AlAsSiS [P3m1] | AFQMC | atomization energy per atom 4.174 eV atom⁻¹
SO3 [P21/c], (001) plane strained biaxially by +1.5% | DD-RSH-CAM | calculated lowest direct band-gap energy E_dir 11.00 eV
NiWO4 [P2/c], +1.5% biaxial strain in the (100) plane | r2SCAN+rVV10 (remark: not the ground state) | magnetic moment 0.33 μ_B/atom
ZnO [P3m1] | DFT (r2SCAN) (remark: without LO-TO splitting) | highest phonon wavenumber at q = 0 (without LO–TO splitting) 560 1/cm; vs experiment: ZnO (P63mc): highest zone-centre phonon = 552 cm⁻¹ (the silent B1 mode, at 10 K, by inelastic neutron scattering, on a single crystal)
AgCuHgSnS4 [I-4], +1% biaxial strain in the (100) plane | vdW-DF2 | volume 26.1 Å³ per atom
SiF4 [I-43m] | LDA (VWN) | calculated lowest direct band-gap energy E_dir 8.432 eV
h-BN [P63/mmc], under uniaxial strain of -0.75% in the [1-100] direction | GW (G0W0 from r2SCAN) | calculated lowest direct band-gap energy E_dir 6.608 eV; vs experiment: BN (hexagonal (h-BN), P63/mmc): smallest direct gap = 6.45 eV (film, doped, 300 K, photocurrent excitation spectroscopy)
MgLaIrGe2 [I-4m2] | hybrid DFT (HSE06) | minimum optical phonon frequency ω_min at the Γ point (imaginary modes negative) 90.87 1/cm
ordered NaMg0.5Hg0.5F3 [R3] | DFT (LDA) | relative permittivity εr (electronic contribution, averaged over directions) 2.359 | mean long-wavelength refractive index 1.536 | refractive index difference ne − no -0.005 | minimum optical phonon frequency ω_min at the Γ point (imaginary modes negative) 108.9 1/cm
ordered InP0.5As0.5 [P21/m] | GAM | Hill shear modulus 26.26 GPa | Young's modulus E in the Hill approximation 64.23 GPa | Poisson's ratio from the Hill-averaged bulk and shear moduli 0.223 | Vickers hardness (empirical model) 3.966 GPa | speed of sound (longitudinal, polycrystalline) 3.936 km s⁻¹ | transverse wave speed cT in a polycrystalline solid 2.351 km s⁻¹
Ti3TaIn2 [P4/mmm], P = 5 GPa | DFT (r2SCAN) | minimum optical phonon frequency ω_min at the Γ point (imaginary modes negative) 101.6 1/cm
YCo2SiAs [I4mm] | r2SCAN+rVV10 | magnetic moment 0.28 μ_B/atom
Sr2ZnO3 [Immm] | DFT (r2SCAN) (remark: doubtful: two programs disagree under PBEsol) | directional harmonic mean hole mass ⟨1/mh*⟩⁻¹ 1.026 m_e
EuScZn4 [Pmmm] | DFT (LDA) | magnetic moment 1.15 μ_B/atom
W4V2CN5 [P3m1] | DFT (r2SCAN) | phonon-limited basal-plane resistivity at room temperature 26.44 micro-ohm cm | c-axis electron-phonon resistivity at room temperature 247.7 micro-ohm cm | λe-ph 0.775 | conduction-electron mean free path at room temperature 3.659 nm
Cu2CdGeSe3Te [Cm], under uniaxial strain of -0.5% in the [010] direction | hybrid DFT (HSE06) | volume 24.7 Å³ per atom
CsRbHgGeSe4 [I222] | r2SCAN+D3(BJ)-ATM | relative permittivity εr (electronic contribution, averaged over directions) 5.245 | mean long-wavelength refractive index 2.290
VRuPtPd [Pmmm] | SCAN | density of states within about 0.2 eV of the Fermi energy 0.899 states/eV per atom | average Fermi velocity 3.218 10⁵ m/s
Ga2AlPAs2 [Imm2] | PBEsol+D3(BJ) | directional harmonic mean hole mass ⟨1/mh*⟩⁻¹ 0.173 m_e
CaPbSn2Te4 [P2/m] | hybrid DFT (HSE06) | calculated band gap Eg 0.88 eV
ordered Mg0.5Zn0.5Hf0.5Ti0.5N2 [P2/m], (001) plane strained biaxially by -1.2% | DFT (r2SCAN) | longest Hf–X distance (X = first-shell neighbor) 2.167 Å | εzz (z normal to the (001) plane) 0.545 %
CdPbF6 [R-3], +1.5% biaxial strain in the (0001) plane | DFT-PBEsol | strain energy 0.221 meV per atom | mean biaxial stress (tension positive) 0.144 GPa
Ba2Ag5BiS6 [C2/m] | BEEF-vdW | volume 24.8 Å³ per atom
Co2AlSi2 [P-3m1], +1.5% biaxial strain in (10-10), no Poisson relaxation | DFT (r2SCAN) | density of states within about 0.2 eV of the Fermi energy 0.292 states/eV per atom | strain energy 8.213 meV per atom | mean biaxial stress (tension positive) 6.999 GPa